We ran PET-OMAD-S (machine-learned potential) on Be2C [Fm-3m, #225] (uniaxial strain ε = -0.75% along [111]) and found that its ΔE vs. the undeformed cell is 0.520 meV per atom and its σ_uniaxial (tensile > 0) is -3.345 GPa.
We ran PBEsol on baddeleyite (ZrO2) (under 7.5 GPa) and found that its cell volume per atom is 11.1 Å3/atom. In experiments on ZrO2 (P21/c) at ambient pressure, the volume is 11.73 Å³/atom (298 K, diffraction).
We ran PBEsol on full-Heusler Li2NaSb [Fm-3m, #225] and found that its formation enthalpy is -0.61 eV/atom.
We ran PBE on a two-dimensional (2D) nanosheet of BiSb3S6 (uniaxial strain ε_yy = +0.5%, y in-plane and ⊥ shortest lattice vector) and found that its calculated minimum direct band gap is 1.571 eV.
When Sr2PbSnO6 [Fm-3m, #225] (using the Sr2TiSnO6 cell parameters) is calculated with PBEsol, the calculated band-gap energy is 1.24 eV.
We ran GW (G0W0 from PBE) on TiSiC2 [R3m, #160] (using the HfSiC2 cell parameters) and found that its calculated band-gap energy is 1.68 eV.
When LaScAl2O6 [Imm2, #44] is calculated with SevenNet-0 (machine-learned potential), the formation enthalpy is -3.25 eV/atom.
We ran MACE-MPA-0 (machine-learned potential) on Ga6N5As [P3m1, #156] and found that its second-order elastic constant C44 is 44.40 GPa.
We ran PBEsol on Re3P [I-42m] and found that its mass per unit volume is 17.77 g/cm3, its nearest-neighbor distance averaged over all atoms is 2.411 Å, its cell length a is 9.502 Å, its c-axis lattice parameter is 4.882 Å and its mean first-shell distance ⟨R⟩ for the Re site is 2.815 Å.
We ran PBEsol on ordered Ba0.5Sr0.5HfO3 [Amm2, #38] and found that its cell volume per atom is 14.0 Å3/atom.
We ran EAM (force field) on V [Im-3m, #229] ((110) plane strained biaxially by +0.5%) and found that its ΔE vs. the undeformed cell is 0.437 meV per atom and its average in-plane stress (tensile positive) is 0.992 GPa.
We ran PBE on Hg2PbS2Se [I-4m2] and found that its formation enthalpy is -0.22 eV/atom.